With PET-OMat-S (machine-learned potential), we obtain for barium nickel fluoride in Cmc2_1, No. 36 a volume of 15 Å³/atom. In the lab, BaNiF4 (Cmc21) shows a volume of 14.59 Å³/atom (296 K, diffraction).